Computed values

| formula | symmetry | case | functional | remark | result | experimental value |
|---|---|---|---|---|---|---|
| 3C-SiC | F-43m | at a pressure of 8 GPa | PBE | - | volume per atom 10.1 Å³ per atom | SiC (F-43m) at ambient pressure: volume 10.35 Å³/atom (diffraction) |
| GaCaO | P4/nmm | - | SevenNet-l3i5 (machine-learned potential) | - | volume per atom 16.2 Å³ per atom | - |
| B2 RuSc | - | - | PET-OMAD-S (machine-learned potential) | - | G_VRH 48.80 GPa; E_VRH 131.3 GPa; C11 227.2 GPa; C12 98.07 GPa; C44 40.43 GPa; VRH Poisson's ratio 0.345 | Young's modulus 155 GPa (B2) |
| In | I4/mmm | at 2 GPa | PW91 | - | DOS near EF (about ±0.2 eV) 0.454 states/eV per atom; mean carrier speed at the Fermi energy 14.79 10⁵ m/s; direction-averaged Drude plasma frequency 10.45 eV; in-plane Drude plasma frequency 10.58 eV; ħω_p,c 10.17 eV; ρ0λ averaged over transport directions 7.168 10⁻¹⁶ Ω m² | In (I4/mmm) at ambient pressure: plasma energy 10.9 eV (unrestricted Drude plus two-Lorentz fit) |
| TaNb | P4/nmm | - | r2SCAN | - | ρ0λ averaged over transport directions 4.543 10⁻¹⁶ Ω m²; basal-plane ρλ 4.589 10⁻¹⁶ Ω m²; product of resistivity and electron mean free path along the c direction 4.455 10⁻¹⁶ Ω m²; VRH Poisson's ratio 0.389; polycrystalline longitudinal elastic wave velocity vl 4.449 km/s; polycrystalline shear wave velocity 1.899 km/s | - |
| cubic perovskite MgKH3 | - | -1.5% uniaxial strain parallel to [111] | PBE+D3(BJ) | - | electron band mass 0.36 m_0 | - |
| ZnTe | F-43m | - | HSE06+D3(BJ) | - | computed band-gap energy 2.28 eV | band gap 2.26 eV |
| hexagonal CdSe | - | at a pressure of 1 GPa | LDA | - | reciprocal of the direction-averaged inverse hole effective mass 0.146 m_0 | CdSe (P63mc) at ambient pressure: hole mass 0.6 m_e (density-of-states) |
| cubic Na2S | - | under biaxial strain of +3% in the (110) plane, other dimensions fixed | PBE0@PBE | - | computed band-gap energy 3.94 eV | - |
| alpha-quartz SiO2 | P3121 | +3.6% uniaxial strain parallel to [0001] | BKS (force field) | - | strain energy 5.030 meV per atom; σ (uniaxial, tension positive) 3.465 GPa | - |
| gamma-AlTi | - | (001) biaxial strain, ε = -1.5% | PBEsol | doubtful | strain energy 3.723 meV per atom | - |
| fcc Ir | Fm-3m | - | PBEsol | - | volume per atom 14.0 Å³ per atom | volume 14.15 Å³/atom (diffraction) |
| fluorite-type LuH2 | Fm-3m | - | PET-OMAD-S (machine-learned potential) | - | G_VRH 98.34 GPa; E_VRH 227.1 GPa; C11 236.7 GPa; C12 46.00 GPa; C44 100.4 GPa; VRH Poisson's ratio 0.155 | - |
| GaB2N2P | P3m1 | - | r2SCAN+SOC | - | reciprocal of the direction-averaged inverse hole effective mass 0.378 m_0 | - |
| cubic BP | - | - | PBEsol | - | lattice constant a 4.521 Å; density 3.004 g/cm^3; mean nearest-neighbour distance 1.957 Å; d_min(B–first shell) 1.957 Å; longest B–X distance (X = first-shell neighbor) 1.957 Å | a = 4.538 Å (zinc blende, single crystal, 100 K, single-crystal XRD), density 2.97 g/cm³ (cubic, theoretical density) |
| Ga3Nb | I4/mmm | (001) biaxial strain, ε = -1.5% | LDA | - | volume per atom 14.7 Å³ per atom | unstrained Ga3Nb (I4/mmm): volume 15.65 Å³/atom (293 K, diffraction) |